Computed values

- niobium vanadium beryllium silicide Nb<sub>4</sub>VBe<sub>2</sub>Si (space group I4/mcm): r²SCAN V/N 14.5 Å³/atom
- SiS<sub>2</sub> (space group Pna2<sub>1</sub>): HSE V/N 22.5 Å³/atom [experiment: SiS2 (I-42d): volume 21.34 Å³/atom (diffraction)]
- yttrium sulfide Y<sub>2</sub>S<sub>3</sub> (space group P6<sub>3</sub>/m): r²SCAN V/N 29.8 Å³/atom [experiment: Y2S3 (P21/m): volume 23.57 Å³/atom (293 K, diffraction)]
- iron cobalt silicide Fe<sub>3</sub>CoSi<sub>4</sub> (space group P3<sub>1</sub>): r²SCAN V/N 10.8 Å³/atom
- intermetallic Sc<sub>2</sub>IrAl (space group Fm-3m): r²SCAN V/N 17.7 Å³/atom
- intermetallic YAl (space group Cmcm): r²SCAN V/N 24.8 Å³/atom
- bismuth scandium oxide BiScO<sub>3</sub> (space group R3c): HSE V/N 13.9 Å³/atom [experiment: BiScO3 (C2): volume 13.73 Å³/atom (diffraction)]
- zirconium niobium carbide ZrNb<sub>2</sub>C<sub>3</sub> (space group P-3m1): r²SCAN V/N 11.8 Å³/atom
- lithium niobium oxide LiNb<sub>3</sub>O<sub>8</sub> (space group P2<sub>1</sub>/c): HSE V/N 11.4 Å³/atom [experiment: volume 11.39 Å³/atom (diffraction)]
- ScCo2Si2 (space group I4/mmm): r²SCAN V/N 13.4 Å³/atom
- gallium hafnium niobium oxide GaHfNbO<sub>6</sub> (space group Pc): HSE V/N 11.1 Å³/atom
- Pd2Cu5Be5 (space group P4/mmm): r²SCAN V/N 10.4 Å³/atom
- ordered Ga<sub>1.5</sub>Al<sub>0.5</sub>O<sub>3</sub> (space group P-1): r²SCAN V/N 10.2 Å³/atom
- AlBAs2 (space group I-42d): HSE V/N 17.8 Å³/atom
- ZnTi<sub>5</sub>B<sub>4</sub>N (space group Pmmm): r²SCAN V/N 10.7 Å³/atom
- antiperovskite InTi<sub>3</sub>N, spin polarization neglected: r²SCAN V/N 14.6 Å³/atom
- LiI (space group I4/mmm): r2SCAN+D4 V/N 27.6 Å³/atom [experiment: LiI (Fm-3m): volume 27.00 Å³/atom (diffraction)]
- neodymium scandium indium oxide Nd<sub>2</sub>ScInO<sub>6</sub> (space group P31m): r2SCAN+rVV10 V/N 14.7 Å³/atom
- intermetallic CoRuGa<sub>2</sub> (space group Fm-3m): r²SCAN V/N 12.7 Å³/atom
- intermetallic Y<sub>3</sub>Ag<sub>3</sub>Bi<sub>4</sub> (space group P3m1), spin polarization neglected: r2SCAN+rVV10 V/N 28.0 Å³/atom
- CuSbSe (space group Pmn21): r²SCAN V/N 21.4 Å³/atom
- platinum tin selenide PtSnSe (space group Pca2<sub>1</sub>): r2SCAN+rVV10 V/N 20.7 Å³/atom
- intermetallic Mg<sub>7</sub>In<sub>4</sub> (space group P-6m2): r²SCAN V/N 23.4 Å³/atom
- ordered Hg<sub>0.5</sub>Zn<sub>0.5</sub>Se (space group I-42d): HSE V/N 26.1 Å³/atom
- wurtzite CdTe (space group P6<sub>3</sub>mc): r²SCAN V/N 35.3 Å³/atom [experiment: CdTe (F-43m): volume 34.01 Å³/atom (diffraction)]
- intermetallic RuInGa<sub>2</sub> (space group Pmn2<sub>1</sub>): r2SCAN+rVV10 V/N 19.0 Å³/atom
- silver indium aluminum oxide AgIn<sub>2</sub>AlO<sub>5</sub> (space group P-6m2): r²SCAN V/N 12.6 Å³/atom
- lithium calcium niobium silicide Li<sub>3</sub>Ca<sub>4</sub>NbSi<sub>4</sub> (space group P-43m): r²SCAN V/N 23.9 Å³/atom
- barium niobium oxide Ba<sub>2</sub>Nb<sub>3</sub>O<sub>9</sub> (space group P-3m1): r²SCAN V/N 14.1 Å³/atom
- yttrium zirconium nitride YZrN<sub>2</sub> (space group Fd-3m): r²SCAN V/N 13.2 Å³/atom
- dysprosium scandium antimonide DyScSb<sub>2</sub> (space group R-3m): r2SCAN+rVV10 V/N 27.2 Å³/atom
- hafnium titanium oxide HfTiO (space group Cmmm): r²SCAN V/N 13.8 Å³/atom